{"formula": "Ba3Ir(CN)3", "sg": "P-6", "xc": "DFT-r2SCAN", "net spin moment [μB/atom]": 0.00}
{"formula": "Cs2Se (cesium selenide)", "sg": "Fdd2", "xc": "DFT-HSE06", "computed lowest direct bandgap [eV]": 3.06}
{"formula": "W3IrB3", "sg": "Cmcm", "xc": "DFT-r2SCAN", "bulk modulus [GPa]": 353}
{"formula": "Sr3WO6", "sg": "Fm-3m", "xc": "DFT-r2SCAN", "net spin moment [μB/atom]": 0.00}
{"formula": "Li2SiO3 (lithium metasilicate)", "sg": "Cc", "xc": "DFT-r2SCAN", "theoretical density [g cm⁻³]": 2.55, "energy relative to competing phases [meV atom⁻¹]": 37, "energy of cohesion [eV per atom]": 5.42, "observed": "Li2SiO3 (Cmc21): density = 2.52 g/cm³ (298 K)"}
{"formula": "BeCdSi2P4", "sg": "I-42m", "xc": "DFT-PBE", "net spin moment [μB/atom]": 0.00}
{"formula": "Ba2PbCl6", "sg": "P-62m", "xc": "r2SCAN+rVV10", "net spin moment [μB/atom]": 0.00}
{"formula": "U2Si", "sg": "I4/mcm", "xc": "DFT-r2SCAN", "cell volume per atom [A^3/atom]": 20.9}
{"formula": "K3Pt2O4", "sg": "Cmcm", "xc": "DFT-r2SCAN", "computed E_gap [eV]": 0.06}
{"formula": "Lu2Ge2As2Se3", "sg": "P-3m1", "xc": "r2SCAN+D4", "net spin moment [μB/atom]": 0.00}
{"formula": "ordered Mg0.5Hg0.5Te", "sg": "I-42d", "xc": "r2SCAN+rVV10", "cell volume per atom [A^3/atom]": 34.0}
{"formula": "NH4SiCl3", "sg": "R3c", "xc": "DFT-HSE06", "computed E_gap [eV]": 4.35}
{"formula": "Ba3NiPuO6", "sg": "R-3c", "xc": "DFT-r2SCAN", "remark": "the magnetic order is undecided", "largest site-resolved magnetic moment [μ_B]": 3.50, "net magnetization [T]": 0.39}
{"formula": "Cd3MnSe4", "sg": "P-43m", "xc": "DFT-r2SCAN", "ΔH_f [eV per atom]": -0.80}
{"formula": "UAl4 (uranium tetraaluminide)", "sg": "Imma", "xc": "DFT-PBE", "cell volume per atom [A^3/atom]": 18.8}
{"formula": "BaZn2Sb2", "sg": "Pnma", "xc": "DFT-PBE", "theoretical density [g cm⁻³]": 5.97, "energy relative to competing phases [meV atom⁻¹]": -48, "energy of cohesion [eV per atom]": 2.44, "electronic density of states at the Fermi level N(E_F) [per eV per atom]": 0.037}
{"formula": "TlNi2SbTe2", "sg": "P63/mmc", "xc": "DFT-r2SCAN", "theoretical density [g cm⁻³]": 8.28, "energy of cohesion [eV per atom]": 3.32, "electronic density of states at the Fermi level N(E_F) [per eV per atom]": 0.62}
{"formula": "Cs2TlBr3", "sg": "C2/m", "xc": "DFT-PBE", "cell volume per atom [A^3/atom]": 46.2}
{"formula": "GeAs2Te4", "sg": "R-3m", "xc": "DFT-r2SCAN", "net spin moment [μB/atom]": 0.00}
{"formula": "ZrTiO4", "sg": "P6422", "xc": "DFT-PBE", "ΔH_f [eV per atom]": -3.10, "observed": "ZrTiO4 (Pbcn): formation enthalpy = -2024.1 kJ/mol (298 K)"}
{"formula": "BaTe (barium telluride)", "sg": "F-43m", "xc": "r2SCAN+rVV10", "ΔH_f [eV per atom]": -1.73, "observed": "BaTe (Fm-3m): formation enthalpy = -64.4 kcal/mol (298 K)"}
{"formula": "Ba2CdO3", "sg": "Pnma", "xc": "DFT-r2SCAN", "ΔH_f [eV per atom]": -2.25}
{"formula": "NiMnSe2", "sg": "Pna21", "xc": "DFT-r2SCAN", "cell volume per atom [A^3/atom]": 22.3}
{"formula": "Ba2RhTaSe6", "sg": "P-3m1", "xc": "DFT-r2SCAN", "ΔH_f [eV per atom]": -1.41}
{"formula": "KPrTe4", "sg": "P4/nbm", "xc": "DFT-PBE", "cell volume per atom [A^3/atom]": 36.6, "observed": "volume = 34.89 Å³/atom (diffraction)"}
{"formula": "K3Cu2O4", "sg": "Cmcm", "xc": "DFT-r2SCAN", "largest site-resolved magnetic moment [μ_B]": 0.59, "net magnetization [T]": 0.00, "energy of the lowest non-ferromagnetic order relative to the ferromagnetic state [meV per magnetic atom]": -8}
{"formula": "BeWCl5", "sg": "C2/m", "xc": "r2SCAN+U+rVV10", "largest site-resolved magnetic moment [μ_B]": 1.83, "net magnetization [T]": 0.00}
{"formula": "YCoGa4", "sg": "Cmcm", "xc": "DFT-r2SCAN", "ΔH_f [eV per atom]": -0.48}
{"formula": "RhPtBi3Sb", "sg": "Cm", "xc": "DFT-r2SCAN", "shear modulus [GPa]": 15, "Young's modulus [GPa]": 39}
{"formula": "Li3Fe4P4", "sg": "P4mm", "xc": "DFT-r2SCAN", "computed E_gap [eV]": 0.00}
{"formula": "Cs2CuBeF6", "sg": "P21/m", "case": "bands: r2scan", "xc": "constrained RPA (on r2SCAN's bands without spin)", "partially screened Coulomb interaction U of the frontier d bands (cRPA) [eV]": 7.5, "Hund's exchange J_H of the frontier d bands from constrained RPA [eV]": 0.64, "U/W (cRPA, frontier d bands)": 13.07, "interionic electron-transfer cost normalised to the hopping-induced spread of the orbitals": 17.81}
{"formula": "Li2CuPO4", "sg": "I-42m", "xc": "r2SCANh", "computed E_gap [eV]": 2.82}